Calculated properties

- cubic ordered In0.75Ga0.25P in #215: PET-OMat-S (machine-learned potential) atomic volume 25.0 Å³/atom
- trigonal Ge2SbAuTe5 in #156, under biaxial strain of -1% in the (0001) plane: PET-OMat-S (machine-learned potential) atomic volume 27.9 Å³/atom
- tetragonal magnesium cadmium zinc oxide (Mg2CdZnO4) in #123: SevenNet-0 (machine-learned potential) atomic volume 11.1 Å³/atom
- tetragonal barium titanium tin oxide (Ba2TiSnO6) in #123, [100] axis strained uniaxially by +1%: PET-OMAD-S+D3(BJ) (machine-learned potential) atomic volume 13.1 Å³/atom
- trigonal GaIn5NAs5 in #156: optB88-vdW atomic volume 27.0 Å³/atom
- CoCu2Ga in P4mm: PET-OMat-S (machine-learned potential) atomic volume 12.1 Å³/atom
- TiWO5 in Pmn21: PET-OMAD-S (machine-learned potential) atomic volume 13.1 Å³/atom
- orthorhombic lead zirconium titanium oxide (Pb3ZrTi2O9) in #65, 2 GPa: r2SCAN+rVV10 atomic volume 12.7 Å³/atom
- Ga2NP in P3m1: PBEsol atomic volume 15.5 Å³/atom
- Au in Fm-3m, at 4 GPa: EAM (force field) atomic volume 16.5 Å³/atom [measured: Au (Fm-3m) at ambient pressure: volume = 16.96 Å³/atom (diffraction)]
- monoclinic silver copper oxide (Ag2CuO3) in #15, [100] axis strained uniaxially by +1.5%: MACE-MPA-0 (machine-learned potential) atomic volume 13.5 Å³/atom
- tetragonal europium ruthenium germanide (Eu2Ru5Ge9) in #139: PBE+U atomic volume 17.1 Å³/atom
- RuIr2NbO8 in Cmm2: SevenNet-l3i5 (machine-learned potential) atomic volume 11.2 Å³/atom
- Hf2TiN2O in I4/mmm, at 16 GPa: PBEsol atomic volume 10.2 Å³/atom
- rhombohedral Si5C3Ge2 in #160, under biaxial strain of -1% in the (0001) plane: PET-MAD-S 1.6 (machine-learned potential) atomic volume 13.7 Å³/atom
- monoclinic ReWS2Te2 in #6: LDA atomic volume 21.5 Å³/atom